Simulation summary

monoclinic RuGe2 in C2/m | mBEEF | DOS near E_F (about ±0.2 eV) 0.151 states/eV per atom
rhombohedral KAuICl in R3m | DFT-PBEsol | V/N 44.5 Å³/atom
tetragonal Ag5Cu in P4/mmm | DFT-PBEsol | V/N 15.8 Å³/atom
N in C2221, at 2 GPa | r2SCAN+D3(BJ) (remark: without LO-TO splitting) | ω_max(Γ) 2419 cm^-1 [experiment: N2 (Pa-3) at ambient pressure: highest zone-centre phonon 2328 cm⁻¹ (Raman)]
trigonal PdAu in P-3m1 | PET-OMAD-S (machine-learned potential) | V/N 15.8 Å³/atom
Cd2Zn3Se3TeS in Cm | ωB97X | calculated VBM–CBM gap 5.85 eV
rhombohedral Sc3S2 in R-3m | r2SCAN+rVV10 (remark: doubtful: it includes the strain energy of another functional's geometry) | formation energy -1.76 eV per atom
BaAu2SnS2Se2 in C2 | DFT-PBEsol | lowest optical phonon frequency at Γ (imaginary shown as negative) 34.07 cm^-1
zinc-blende GaSb in F-43m, at 3 GPa | DFT-PBEsol | directionally averaged lattice thermal conductivity κ_L at room temperature 31.62 W m-1 K-1 | average lattice thermal conductivity of the isotopically pure crystal at room temperature 32.65 W m-1 K-1 [experiment: GaSb (cubic, F-43m) at ambient pressure: thermal conductivity 0.35 W/(cm K) (298 K)]
tetragonal CsMg4P3 in P4/mmm | DFT (LDA) | V/N 23.6 Å³/atom
monoclinic Ta2VFe2Co in C2/m | DFT-PBEsol | bulk modulus K 256 GPa
tetragonal BaHf2As2 in I4/mmm | r2SCAN+SOC | formation energy -0.98 eV per atom